First-principles data

formula	symmetry	case	theory	remark	result	expt.
BaTiO3	Amm2	-2.4% biaxial strain in the (100) plane	PBE	-	energy difference ΔE with respect to the unstrained lattice 6.996 meV atom⁻¹; mean in-plane normal stress in the tension-positive convention -3.683 GPa	-
WMoS2Se2	-	2D sheet	revPBE	-	calculated electronic band gap 1.57 eV	-
RuPt2Te6	#12	-	vdW-DF-C09	-	calculated electronic band gap 0.00 eV	-
hafnium(IV) oxide	#62	-	PBE	-	ε(0) 6.7	HfO2 (phase not stated): static permittivity = 25 (298 K)
hexagonal gadolinium sesquioxide	#164	-	PBE	-	highest spin magnetic moment among all atomic sites 6.899 μ_B	-
Y3ScCu4	#229	(111) plane strained biaxially by -1%	PBEsol	-	volume per atom 19.0 Å3/atom	-
Y5Al2N7	#166	-	RPBE	doubtful: the gap is so narrow that the bands may be inverted	electron band mass 0.24 mₑ	-
bcc elemental antimony	-	-	SevenNet-0 (machine-learned potential)	-	volume per atom 27.1 Å3/atom	Sb (R-3m): volume = 29.96 Å³/atom (4 K, diffraction)
anatase titanium(IV) oxide	#141	-	LDA	without LO-TO splitting	top zone-centre optical mode 641 cm⁻¹	highest zone-centre phonon = 639 cm⁻¹ (anatase, powder, Raman)
Nb2PtPdSi2	#31	(001) plane strained biaxially by +3%	PBEsol	-	volume per atom 15.4 Å3/atom	-
CoNi2Si6	P-3m1	+1.2% uniaxial strain along [0001]	PBEsol	doubtful	energy difference ΔE with respect to the unstrained lattice 1.703 meV atom⁻¹	-
Rb12IClBr10	#12	-	r2SCAN	-	calculated direct band gap 4.514 eV	-
disodium telluride	#225	uniaxial [111] strain of +2.4%	PBE+D3(BJ)	-	volume per atom 31.4 Å3/atom	unstrained Na2Te (Fm-3m): volume = 32.60 Å³/atom (diffraction)
InGaPAs	P3m1	-	SCAN	-	calculated direct band gap 0.617 eV	-
CsTlIF2	#44	-	r2SCAN+D3(BJ)	-	directional harmonic mean hole mass ⟨1/m_h*⟩⁻¹ 0.821 mₑ	-
LiNbCl6	R-3	-	PBEsol	-	volume per atom 22.9 Å3/atom	-